Computed values

| Formula | Space group | experiment | Method | Heat of formation [eV per atom] |
|---|---|---|---|---|
| GeIrTe | #61 | - | r²SCAN | -0.44 |
| beta-lithium phosphate | - | formation enthalpy -2096 kJ/mol, or -2.715 eV/atom (powder, 298.15 K, evaluated thermochemical data) | HSE06 | -2.51 |
| Y7Ta3O18 | #2 | - | r²SCAN | -3.65 |
| MoMn8Ni9Al18 | C2/m | - | r²SCAN | -0.48 |
| magnesium zirconate | #14 | - | r²SCAN | -3.36 |
| chalcopyrite copper gallium sulfide | - | - | r²SCAN | -0.71 |
| ScMnPt6 | #123 | - | r²SCAN | -0.81 |
| NbO(AsO4) | P4/n | - | r²SCAN | -2.11 |